compound, space group, system, method, remark, volume [Å³ per atom], lab value
Ba2SbBr, "P4/mmm, no. 123", -, r2SCAN, -, 42.0, -
Mo2IrNi, "P4/mmm, no. 123", -, BLYP, -, 14.7, -
Ag2CuIn, "P4/mmm, no. 123", -, HSE03, -, 17.3, -
Ba3Pt3AlZn2In3, Cm, -, r2SCAN, -, 26.7, -
Li3AsSe3S, "Cm, no. 8", -, rev-vdW-DF2, -, 23.2, -
Ag2InGaSSe3, P1, -, HSE06, -, 25.8, -
Ba3SrTa2O9, P-3m1, +2.4% biaxial strain in the (10-10) plane, PBEsol, -, 15.9, unstrained Ba3SrTa2O9 (P63/mmc): volume 16.34 Å³/atom (diffraction)
Hf3In, "Fmmm, no. 69", -, r2SCAN, -, 21.8, -
Mg2La3Ag, "P4/mmm, no. 123", -, PET-OMat-S (machine-learned potential), -, 30.2, -
CdHg4Se3Te2, "Imm2, no. 44", +1.6% biaxial strain in the (001) plane, PBEsol, -, 31.2, -
Gd3GaO6, "R3, no. 146", -, r2SCANh, -, 13.5, Gd3GaO6 (Cmc21): volume 13.89 Å³/atom (diffraction)
YZrIn2, "Fm-3m, no. 225", -, SevenNet-l3i5 (machine-learned potential), -, 24.4, -
GdCo2IrPt2, "Imma, no. 74", -, HSE06, doubtful: the cell isn't fully relaxed, 17.1, -
CsSc2F7, Cmmm, -, optB88-vdW, -, 15.0, -
MgAg2Al2, "C2/m, no. 12", at 3 GPa, HSE06, -, 17.1, -
Sn2SiGeO8, I-4m2, -, rVV10, -, 11.6, -
CsKTe, "F-43m, no. 216", -, AFQMC, -, 52.1, -
LaAuAl5, "P4/mmm, no. 123", -, vdW-DF, -, 21.6, -
Zn2Al, Cmcm, -, PBEsol, -, 15.4, -
HfSn3S3Se5, P3m1, +1% uniaxial strain along [11-20], HSE06+D3(BJ), -, 23.5, -
Al4N3P, "Cm, no. 8", -, r2SCAN, -, 12.6, -
HfSnO4, "Cmmm, no. 65", at 2.5 GPa, HSE06, -, 12.1, -
K2SbO3F, "I4mm, no. 107", -, r2SCAN, -, 15.0, -
FrAu2CuSe2, "C2/m, no. 12", +1% uniaxial strain along [010], r2SCAN, -, 32.4, -